Calculated properties

| Crystal | Symmetry | System | Method | Result | experiment |
|---|---|---|---|---|---|
| Cs2CrO4 | Pnma | - | r2SCAN0 | mean atomic volume 21.1 Å^3/atom | volume 20.71 Å³/atom (diffraction) |
| MnP-type PtGe | Pnma | on the r2SCAN structure | RPA | cohesion energy 5.17 eV atom⁻¹ | - |
| pyrochlore AgSbO3 | - | - | r²SCAN | formation energy per atom -1.15 eV atom⁻¹ | - |
| La4Cu6MnS10 | P-1 | - | GGA-PBE | formation energy per atom -1.20 eV atom⁻¹ | - |